RS-DDH gives LiHClBr (Cm) a calculated band gap Eg of 8.01 eV. PBEsol predicts that NiCu₅ (C2/m) has an atomic volume of 11.1 A^3/atom. PBEsol predicts that Ba₂LaAuO₆ (Fm3̄m) has an isotropic Poisson ratio (VRH) of 0.322, a polycrystalline P-wave velocity of 5.201 km s⁻¹, a transverse acoustic velocity vT in polycrystalline form of 2.666 km s⁻¹ and a Debye temperature derived from elastic moduli of 356.1 K. PET-OMat-S+D3(BJ) (machine-learned potential) gives Sb₂S₂Se (R3̄m) a ΔHf of -0.30 eV/atom. r2SCAN-L gives ordered Hf₀.₅Zr₁.₅In (P3̄m1) an atomic volume of 22.2 A^3/atom. PBEsol gives TaW₂Mo₂C₅ (P3m1) a lowest optical phonon frequency at Γ (imaginary shown as negative) of 92.98 1/cm, an e-ph resistivity at 300 K (I ∥ ab) of 16.16 μΩ cm, a phonon-limited resistivity along the c axis at 300 K of 62.06 μΩ cm, an electron-phonon interaction constant lambda of 0.320 and an electronic MFP λe (T = 300 K) of 10.34 nm. In the lab, BiVO4 (I41/amd) shows a = 7.3, c = 6.457 Å (powder) and a density of 6.25 g/cm³ (dreyerite, X-ray). r2SCAN predicts that tetragonal zircon BiVO₄ (I4₁/amd) has an a-axis lattice constant of 7.304 Å, a cell length c of 6.441 Å, a ρ of 6.262 g cm⁻³ and an average nearest-neighbor distance of 1.825 Å. HSE06 predicts that SrLa₂TiO₆ (R3̄) (lattice fixed to that of CaLa₂TiO₆) has a calculated Eg^dir of 5.236 eV. r2SCAN gives BaNiCu (P6̄m2) (lattice fixed to that of BaNiZn) an average DOS within approximately ±0.2 eV of the Fermi level of 0.643 states/eV per atom, an average Fermi velocity of 3.881 10⁵ m/s, a maximum local spin moment of 0.000 μ_B, a Drude plasma energy ħω_p averaged over directions of 3.538 eV, an ωp (basal plane) of 3.923 eV and an ωp ∥ c of 2.601 eV. When CdS (P63mc) is measured, a = 4.14 Å and the density is 4.82 g/cm³ (hexagonal, 298 K). r2SCAN predicts that greenockite (CdS) has an a-axis lattice constant of 4.168 Å, a cell length c of 6.773 Å, a ρ of 4.709 g cm⁻³, an average nearest-neighbor distance of 2.547 Å, a smallest first-neighbour distance of cadmium of 2.547 Å and a distance from cadmium to the furthest atom in its first coordination sphere of 2.552 Å. PBEsol gives V₄WC₄ (I4/m) a ΔHf of -0.51 eV/atom. r2SCAN+rVV10 predicts that TlCdInI₃Br₃ (P1) has an enthalpy of mixing ΔH_mix from the P312 end members TlCdInBr₆ and TlCdInI₆ of -2.599 meV/atom. LDA gives ordered Sn₀.₁₂₅Ge₀.₁₂₅Si₀.₇₅ (Pmm2) (shear strain of +1.5% between the [010] and [001] directions) an E(ε) − E(0) of 1.022 meV/atom and a stress in shear of 1.027 GPa. BEEF-vdW predicts that Ga2NP (R3m) (+3% biaxial strain in the (0001) plane) (remark: without LO-TO splitting) has a highest optical phonon frequency at Γ of 588 1/cm. SevenNet-0+D3(BJ) (machine-learned potential) predicts that PbCd3Se2S2 (C2) has a transverse acoustic velocity vT in polycrystalline form of 1.162 km s⁻¹ and a Debye temperature derived from elastic moduli of 127.8 K. Measurements on unstrained C (diamond, Fd-3m) find a highest zone-centre phonon of 1332 cm⁻¹ (single crystal, T2g, Raman). r2SCAN gives C (Fd-3m) (+2.4% uniaxial strain along [111]) (remark: without LO-TO splitting) a highest optical phonon frequency at Γ of 1318 1/cm. PBEsol gives RuCo₂Ga₃ (P4/mmm) (remark: without LO-TO splitting) a highest optical phonon frequency at Γ of 263 1/cm. WC gives ScAgZnSn (Pmmm) (remark: doubtful: it includes the strain energy of another functional's geometry) a ΔHf of -0.38 eV/atom. PBEsol+D3(BJ) predicts that NaAsF₆ (R3̄) has an atomic volume of 13.2 A^3/atom. N12 gives MgHf3N (Pm-3m) a bulk modulus K of 150 GPa. PBEsol gives NbVO₅ (Pnma) a ΔHf of -2.57 eV/atom. r2SCAN gives Nb₂Si (I4/mcm) (lattice fixed to that of Mo₂Si) an average nearest-neighbor distance of 2.515 Å and a ⟨d⟩ from the Nb site to its 15 NNs of 2.912 Å. PBEsol gives ordered Hg₀.₂₅Zn₀.₇₅Se (P3m1) an elastic stiffness c33 of 116.2 GPa, an elastic stiffness c44 of 19.55 GPa, an isotropic Poisson ratio (VRH) of 0.329, a polycrystalline P-wave velocity of 3.821 km s⁻¹, a transverse acoustic velocity vT in polycrystalline form of 1.927 km s⁻¹ and a Debye temperature derived from elastic moduli of 223.4 K. AM05 gives MoGaSb (I4mm) an atomic volume of 17.1 A^3/atom.